DFT results

Al₄NPAs₂ in R3m
functional: PBEsol
B_0: 87 GPa

Cu2GaAlO4 in P-3m1
functional: MACE-MPA-0 (machine-learned potential)
B_0: 151 GPa

alpha-plumbous oxide in P4/nmm
functional: LDA
B_0: 33 GPa
experimental value: bulk modulus 23.1 GPa (powder, high-pressure X-ray diffraction)

ordered GaP₀.₈As₀.₂ in Cm
functional: GFN1-xTB (tight binding)
B_0: 67 GPa

GdAlO3 in P3m1
functional: rigid-ion Morse (force field)
remark: doubtful: it relaxed to a cell whose proportions differ from the given one's by over 8%
B_0: 112 GPa
experimental value: GdAlO3 (perovskite, Pnma): bulk modulus 203 GPa (isotropic aggregate)

lanthanum pyrosilicate (La₂Si₂O₇) in Fd-3m
functional: PBE
B_0: 191 GPa

cubic lead(II) zirconate
functional: r²SCAN
B_0: 171 GPa
experimental value: PbZrO3 (orthorhombic (I), Pbam): bulk modulus 154 GPa (K0' fixed at 4, Birch-Murnaghan fit, X-ray diffraction)

BaCaHf2O6 in P4/mmm
functional: LDA
B_0: 187 GPa

rocksalt zirconium(III) nitride in Fm-3m
functional: MACE-MPA-0 (machine-learned potential)
B_0: 250 GPa
experimental value: bulk modulus 249 GPa (cubic rocksalt)

In2GaAs3 in P3m1, on the lattice of In2GaSb3
functional: PBE
B_0: 14 GPa

ordered GeS₀.₅Se₀.₅ in Pmn2₁
functional: rVV10
B_0: 29 GPa

MgCoO2 in P3m1
functional: rigid-ion Morse (force field)
remark: not the ground state
B_0: 117 GPa